{"compound": "L12 Ir3Ta", "space_group": "Pm-3m, no. 221", "method": "DFT-PBE", "volume per atom [Å³ per atom]": 15, "experiment": "volume = 14.70 Å³/atom (diffraction)"}
{"compound": "hexagonal cadmium telluride", "system": "relaxed from Cmc2_1", "method": "DFT (LDA)", "volume per atom [Å³ per atom]": 33, "experiment": "CdTe (F-43m): volume = 34.01 Å³/atom (diffraction)"}
{"compound": "CsHgSbSe3", "space_group": "Cmc21", "system": "-2% biaxial strain in the (100) plane", "method": "DFT (LDA)", "volume per atom [Å³ per atom]": 29}
{"compound": "Cu3PBi", "space_group": "Pmm2, no. 25", "method": "PBE+D3(BJ)", "volume per atom [Å³ per atom]": 17}
{"compound": "SrNa2SiS4", "space_group": "I-42m, no. 121", "method": "PET-MAD-S 1.6 (machine-learned potential)", "volume per atom [Å³ per atom]": 23}
{"compound": "AlMo2Ir", "space_group": "P4/mmm, no. 123", "method": "DFT-PBEsol", "volume per atom [Å³ per atom]": 15}
{"compound": "Zn3LuPAs2", "space_group": "P-6m2, no. 187", "system": "+1% strain applied along the [0001] axis", "method": "DFT (LDA)", "volume per atom [Å³ per atom]": 24}
{"compound": "Pb2Sn8Se5Te5", "space_group": "Cm", "method": "PET-MAD-S 1.6 (machine-learned potential)", "volume per atom [Å³ per atom]": 31}
{"compound": "manganese metagermanate", "space_group": "R3c, no. 161", "system": "-3.6% (0001) biaxial strain", "method": "MACE-MPA-0 (machine-learned potential)", "volume per atom [Å³ per atom]": 10, "experiment": "unstrained MnGeO3 (Pbca): volume = 12.20 Å³/atom (diffraction)"}
{"compound": "Zn2Cd3S3Se2", "space_group": "Cm, no. 8", "method": "Stillinger-Weber (force field)", "volume per atom [Å³ per atom]": 24}
{"compound": "CuC6", "space_group": "P6/mmm, no. 191", "method": "CHGNet 0.3.0 (machine-learned potential)", "volume per atom [Å³ per atom]": 9}
{"compound": "Sn2InAg", "space_group": "C2/m, no. 12", "method": "PET-OMAD-S (machine-learned potential)", "remark": "doubtful", "volume per atom [Å³ per atom]": 24}
{"compound": "NiFe4", "space_group": "Fmmm, no. 69", "system": "+2% (001) biaxial strain", "method": "DFT-PBEsol", "volume per atom [Å³ per atom]": 11}
{"compound": "iridium", "space_group": "Fd-3m, no. 227", "method": "DFT (LDA)", "volume per atom [Å³ per atom]": 15, "experiment": "Ir (Fm-3m): volume = 14.15 Å³/atom (diffraction)"}
{"compound": "magnesium dititanate", "space_group": "Cmc2_1, no. 36", "method": "DFT-PBE", "volume per atom [Å³ per atom]": 12, "experiment": "MgTi2O5 (Cmcm): volume = 11.37 Å³/atom (diffraction)"}
{"compound": "2H-cuprous aluminate", "space_group": "P6_3/mmc, no. 194", "system": "-3% strain applied along the [0001] axis", "method": "DFT-PBEsol", "volume per atom [Å³ per atom]": 10, "experiment": "unstrained CuAlO2 (P63/mmc): volume = 9.99 Å³/atom (diffraction)"}
{"compound": "Cd2AsBr", "space_group": "P3m1, no. 156", "system": "+1% (0001) biaxial strain", "method": "MACE-MPA-0+D3(BJ) (machine-learned potential)", "volume per atom [Å³ per atom]": 31}
{"compound": "Sn4S2SeTe", "space_group": "Pm", "method": "DFT (LDA)", "volume per atom [Å³ per atom]": 26}
{"compound": "Co4GeSi3", "space_group": "R3", "system": "at 8 GPa", "method": "DFT (LDA)", "volume per atom [Å³ per atom]": 10}
{"compound": "rubidium iron molybdate", "space_group": "P-3m1, no. 164", "system": "-3% strain applied along the [1-100] axis", "method": "DFT (LDA)", "volume per atom [Å³ per atom]": 16}
{"compound": "Cd3Zn2O5", "space_group": "R-3m", "system": "+1% uniaxial strain along [0001]", "method": "DFT-PBE", "volume per atom [Å³ per atom]": 12}
{"compound": "AgNaB2", "space_group": "P-6m2, no. 187", "system": "at 6 gigapascals", "method": "PET-OMat-S (machine-learned potential)", "volume per atom [Å³ per atom]": 13}
{"compound": "germanium monosulfide", "space_group": "R3m, no. 160", "system": "-0.75% (0001) biaxial strain", "method": "DFT (LDA)", "volume per atom [Å³ per atom]": 19, "experiment": "unstrained GeS (Pnma): volume = 20.54 Å³/atom (diffraction)"}
{"compound": "L10 FePd", "space_group": "P4/mmm", "system": "no spin", "method": "DFT (LDA)", "volume per atom [Å³ per atom]": 12}